{"formula": "half-Heusler CoZrSb", "sg": "F4̄3m", "experiment": "bulk modulus 135 GPa", "xc": "OFR2", "bulk modulus K [GPa]": 147}
{"formula": "beta-Na2S2", "sg": "P63/mmc", "experiment": "formation enthalpy -398 kJ/mol (powder, 298.15 K, experimental value quoted from the National Bureau of Standards tables)", "xc": "BEEF-vdW", "formation energy per atom [eV per atom]": -0.90}
{"formula": "α-thorium dicarbide", "sg": "C2/c", "experiment": "formation enthalpy -117.2 kJ/mol (monoclinic, 298 K)", "xc": "MS2", "formation energy per atom [eV per atom]": -0.23}
{"formula": "CaTi2O4-type magnesium chromite", "experiment": "bulk modulus 185.4 GPa (with its pressure derivative fixed at 4, by x-ray diffraction under pressure)", "xc": "BEEF-vdW", "bulk modulus K [GPa]": 176}
{"formula": "orthorhombic dimolybdenum carbide (Mo₂C)", "sg": "Pbcn", "experiment": "formation enthalpy -52.3 kJ/mol, or -0.181 eV/atom (orthorhombic, 298 K)", "xc": "r2SCAN meta-GGA", "formation energy per atom [eV per atom]": -0.14}
{"formula": "cubic chromium metal (Cr)", "sg": "Im3̄m", "experiment": "band gap 0 eV (bcc, a metal, no gap)", "xc": "revPBE", "calculated band gap Eg [eV]": 0.00}
{"formula": "rock-salt lanthanum antimonide", "sg": "Fm3̄m", "experiment": "volume 34.35 Å³/atom (diffraction)", "xc": "rev-vdW-DF2", "mean atomic volume [Å³ per atom]": 34.4}
{"formula": "monoclinic antimony(V) oxide (Sb₂O₅)", "sg": "C2/c", "experiment": "cohesive energy 4.2 eV per atom", "xc": "r²SCAN+rVV10", "cohesive energy [eV per atom]": 4.33}
{"formula": "γ-Ge3N4", "sg": "Fd-3m", "xc": "DFT (PBE)", "calculated band gap Eg [eV]": 1.86}
{"formula": "hcp thulium", "sg": "P6₃/mmc", "experiment": "bulk modulus 44.5 GPa (CRC handbook value)", "xc": "r²SCAN+D4", "bulk modulus K [GPa]": 46}
{"formula": "cubic nickel(II) oxide", "experiment": "longitudinal speed of sound 6.58 km/s (298 K), transverse speed of sound 3.68 km/s (293 K), Debye temperature 595 K (NaCl structure, calorimetric)", "xc": "vdW-DF3-opt2", "longitudinal acoustic velocity (vL) [km/s]": 6.72, "transverse sound velocity vt [km/s]": 3.36, "TD [K]": 533}
{"formula": "tetragonal gold monoiodide (AuI)", "sg": "P4₂/ncm", "xc": "BLYP", "remark": "it relaxed far from the starting structure", "calculated smallest direct gap [eV]": 2.81}